First-principles data

Compound & Space group & Case & Theory & Remark & Calculated band gap [eV] & experiment \\
\hline
ZrPd7As2 & I4/mmm, #139 & (100) surface plane, 6.1 Å slab & HSE06 & - & 0.00 & - \\
PbSnSe2 & P4/nmm, #129 & (100) surface plane, 6.5 Å slab & HSE06 & - & 0.63 & - \\
Mo6RhPb & Pm-3, #200 & - & MS2 & - & 0.00 & - \\
SrH2PbO2Br2 & Cm & (010) surface, 8.1 Å film & HSE06 & - & 4.37 & - \\
K2PbSnGeSe4 & Cm & - & QSGW & - & 1.70 & - \\
IrBi2 & C2/m, #12 & (001) surface plane, 5.8 Å slab & HSE06 & - & 0.00 & bulk IrBi2 (monoclinic, P21/c): band gap 0 eV (a metal, no gap) \\
TiV5 & C2/m, #12 & (110) surface plane, 3.6 Å slab & r2SCAN+rVV10 & - & 0.00 & - \\
Rb2MgCl2I2 & I4/mmm, #139 & (100) surface plane, 5.1 Å slab & HSE06 & - & 4.58 & - \\
YRuZn2 & I4/mmm & (100) surface, 8.0 Å film & HSE06 & - & 0.00 & - \\
SrPbTa2O7 & C2 & - & SCAN & - & 3.39 & - \\
Zr2TaGe6 & C222 & (001) surface, 20.8 Å film & HISS & - & 0.00 & - \\
Lu2Si2O7 & P2_1/c, #14 & (010) surface plane, 15.9 Å slab & HISS & - & 6.60 & bulk Lu2Si2O7 (C2/m): optical gap 7.15 eV (10 K, exciton peak in synchrotron VUV luminescence excitation) \\
La3AuS6 & P-1, #2 & - & PBEsol & - & 0.97 & - \\
LaYNiCu & Amm2, #38 & (010) surface plane, 3.8 Å slab & PBEsol & - & 0.00 & - \\
P2Se3 & C2/m, #12 & - & HSE06+D3 & - & 0.92 & - \\
Fe2Pt2PdNi & Cm & - & HSE06 & - & 0.00 & - \\
Hf2TiTaS2Te5Se & Pm & - & HSE12s & - & 0.00 & - \\
ZnTe & P63mc & (10-10) surface, 3.7 Å film & r2SCAN & - & 2.40 & bulk ZnTe (sphalerite, F-43m): band gap 2.2 eV \\
Zr3Pt2PdZn3 & P-62m, #189 & - & LDA & - & 0.00 & - \\
B4C2SeS & I-4, #82 & - & PBEsol & - & 0.83 & - \\
MgSc3Ru2 & P4/mmm, #123 & (110) surface plane, 4.5 Å slab & r2SCAN & - & 0.00 & - \\
CeSi2 & I4_1/amd, #141 & (110) surface plane, 10.0 Å slab & optB86b-vdW & - & 0.00 & bulk CeSi2 (ThSi2 type, I41/amd): band gap 0 eV (a metal, no gap) \\
IrNi5Zn6 & Cmmm & (010) surface, 12.2 Å film & HSE06 & - & 0.00 & - \\
Ga3Al2NP4 & Cm & (010) surface, 7.5 Å film & PBEsol+D3(BJ) & - & 1.50 & - \\
Rb2PdP2 & Cmcm, #63 & - & MS0 & - & 1.29 & - \\
Ti2TaMn & P4/mmm & (110) surface, 12.6 Å film & HSE06 & - & 0.00 & - \\
K2OsO2Cl4 & I4/mmm, #139 & (101) surface plane, 21.7 Å slab & HISS & doubtful: the cells may differ in a second way, such as a distortion that only some of them made, so their differences needn't come from the stated change & 4.17 & - \\
NbWPd2Si2 & P2_1/m, #11 & - & r2SCAN & - & 0.00 & - \\
Y2Hf2N3 & C2/m & (010) surface, 8.4 Å film & HISS & - & 0.00 & - \\
Pb7S3Se4 & C2/m, #12 & - & HSE06 & - & 0.79 & - \\
orthorhombic LaTaO4 & - & - & r2SCAN & - & 3.89 & - \\
CuSbS2 & C2/c, #15 & - & PBEsol & - & 0.00 & CuSbS2 (Pnma): band gap 1.5 eV \\